Simulation summary

crystal; space group; system; functional; result; expt.
GaAl2BSb4; P3m1; Zn substituting for Al (site 1 of 2), 1 in 8; PBEsol; substitutional energy 0.19 eV; -
rock-salt SrSe; Fm-3m; -; PET-OMat-S+D3(BJ) (machine-learned potential); V/N 30.1 Å³ per atom; volume = 30.23 Å³/atom (diffraction)
B1 barium monotelluride; -; (110) surface plane, slab thickness = 4.9 Å; PBE; surface energy σ 0.45 J m-2; -
HfSnO4; Pmma; N substituting for O (next to 1 Hf and 1 Sn), 6.25% N; r²SCAN; "total spin moment ms of the cell 1 μ_B; largest on-site spin moment 0.676 μ_B"; -
monoclinic Ge2SiP3; Cm; -; r²SCAN+rVV10; effective mass of electrons 0.28 m_e; -
β-AlGaO3; -; -; PBEsol; V/N 10.1 Å³ per atom; -
orthorhombic SiSn; Pmma; (001) surface plane, 18.3-Å-thick slab passivated with hydrogen; HSE06; calculated bandgap 0.70 eV; -
orthorhombic GeSi2C2Sn; Imm2; -; PBEsol; "cell length a 3.117 angstrom; lattice constant b 11.40 angstrom; c-axis length 4.981 angstrom; density 5.096 g/cm^3; average nearest-neighbor distance ⟨dNN⟩ 2.044 angstrom; smallest interatomic separation 1.863 angstrom"; -